Calculated properties

At the DFT-PBE level, chalcopyrite AlCuSe$_{2}$ shows a cell volume per atom of 22 A^3/atom. Experimentally, AlCuSe2 (I-42d) has a volume of 21.54 Å³/atom (diffraction).
At the CAM-B3LYP level, antifluorite Li$_{2}$O (r2SCAN-optimized structure) shows a calculated minimum vertical gap between the valence and conduction bands of 10.60 eV.